Calculated properties

Formula & Symmetry & expt. & Method & Logarithmic derivative of the magnetic moment with respect to volume & Modulus of hydrostatic compression [GPa] \\
\hline
SrIr3Cu2 & P6/mmm & - & r2SCAN meta-GGA & 4.99 & 169 \\
Y2PtSn2 & C2/m & - & r2SCAN meta-GGA & 4.45 & 88.6 \\
Sc5Si2Se2 & Cmce & - & r2SCAN meta-GGA & 1.93 & 87.2 \\
Cr2Ni3B6 & Amm2 & - & r2SCAN meta-GGA & 16.7 & 249 \\
Mg8Co & I4/mmm & - & r2SCAN meta-GGA & 0.58 & 41.0 \\
NiV9O15 & P-1 & - & r2SCAN+U & 0.22 & 225 \\
RuPt2 & Immm & - & r2SCAN meta-GGA & 5.58 & 262 \\
Fe7Ge3 & C2/m & - & r2SCAN meta-GGA & 0.70 & 142 \\
Sc2MnRh3 & P-3m1 & - & r2SCAN meta-GGA & 0.37 & 157 \\
MgTi2CoIr2Ga2 & P-4m2 & - & r2SCAN meta-GGA & 1.01 & 177 \\
Ag4Cu3F10 & I4/mmm & - & r2SCAN meta-GGA & 0.02 & 90.9 \\
Zr5RhCu4 & P4/mmm & - & r2SCAN meta-GGA & 0.76 & 133 \\
NiPtCu2 & C2/m & - & r2SCAN meta-GGA & 11.1 & 200 \\
Gd2(C3H2O6)3·6H2O & R32 & - & r2SCAN+rVV10 & 0.01 & 40.0 \\
HfCrMn & Imma & - & r2SCAN meta-GGA & 1.81 & 94.8 \\
Y5Sc4Al4 & C2/m & - & r2SCAN meta-GGA & 1.35 & 58.3 \\
VFeP & Pnma & - & r2SCAN meta-GGA & 11.9 & 222 \\
Ba8CuIn2 & C2/m & - & r2SCAN meta-GGA & 1.32 & 13.4 \\
ZnNiRhO4 & Imma & - & r2SCAN+U & 0.70 & 182 \\
BaSr4Zn & P4/mmm & - & r2SCAN meta-GGA & -0.07 & 14.2 \\
AgPt2F11 & I4/mcm & - & r2SCAN meta-GGA & 0.11 & 34.6 \\
Ca3YMn4O12 & Pm & - & r2SCAN+U & 0.55 & 186 \\
Cr2GaC (chromium gallium carbide) & P6_3/mmc & bulk modulus 188 GPa (powder, synchrotron XRD in a diamond anvil cell to 50 GPa) & r2SCAN meta-GGA & 1.25 & 147 \\
Y2Cr2C3 & C2/m & - & r2SCAN meta-GGA & 4.56 & 154 \\